Computed values

Crystal; Symmetry; System; Theory; Remark; Result; experiment
BaAg2S2; P-3m1; (10-11) surface; r²SCAN+rVV10; -; surface formation energy 0.43 J/m^2; -
monoclinic PbAgSbS3; P21/c; -; HSE06; -; "calculated direct band gap 1.93 eV; calculated Eg^SOC 1.62 eV"; band gap 1.5 eV (freieslebenite)
Li6Ni9(PO4)8; P-1; -; r²SCAN+U; the magnetic order is undecided; "highest magnetic moment on any atom 1.71 μ_B; spontaneous magnetization 0.04 T; energy of the lowest non-ferromagnetic order relative to the ferromagnetic state -4 meV per magnetic atom"; -
Cs2ZnSnTe4; I-42m; (301) surface; r2SCAN; -; surface formation energy 0.24 J/m^2; -
triclinic Ta8SnZn15N24; P1; -; r²SCANh; -; ΔEf -0.64 eV/atom; -
trigonal Pb2Ti6O; P-3m1; (0001) slab; r2SCAN; -; adsorption energy of the undissociated CH4 molecule with the r²SCAN meta-GGA -0.06 eV; -
D019 Fe3Sn; P63/mmc; -; r2SCAN; -; volume per atom 14.2 Å³/atom; volume 13.98 Å³/atom (diffraction)
Zr2Co3Ga; P63/mmc; dilute Cu solute; r2SCAN; -; "dissolution energy of copper 0.09 eV; heat of solution of copper at its solubility limit 0.23 eV; change in crystal volume on incorporating a single copper impurity -3.0 Å3; excess of the dissolution enthalpy at saturation over its element-referenced value 0.14 eV"; -
cubic BAs; F-43m; -; r²SCAN+rVV10; -; volume per atom 13.6 Å³/atom; volume 13.63 Å³/atom (diffraction)
trigonal Tm2O2CN2; P-3m1; -; r2SCAN; -; volume per atom 13.2 Å³/atom; -
Dy3SiS2; Immm; (103) surface; r2SCAN; on (103), N next to Dy, H to Dy and Si; "Ea(NH3* dissociation, r2SCAN) 0.94 eV; energy of dissociatively adsorbed NH3 with adjacent fragments, using the r²SCAN functional -0.63 eV; NH3 dissociation TS energy (r2SCAN) -0.018 eV"; -
HgTl2Te; R-3m; neutral Hg vacancy, Hg-rich; r²SCAN+rVV10; -; ΔEf 0.27 eV; -